Computed values

Formula & Space group & Case & measured & Method & Lattice constant a [Å] & Lattice constant c [Å] & Density [g/cm³] & Mean distance to the nearest neighbour [Å] & Shortest distance from Zn to its first shell of neighbours [Å] & Longest distance from Zn to its first shell of neighbours [Å] \\
\hline
CaZn2Sb2 & P-3m1 & -0.5% biaxial strain in the (0001) plane & unstrained CaZn2Sb2 (trigonal CaAl2Si2 type, P-3m1): a = 4.434, c = 7.449 Å (173 K, single crystal x-ray diffraction) & r²SCAN & 4.419 & 7.486 & 5.436 & 2.785 & 2.681 & 2.786 \\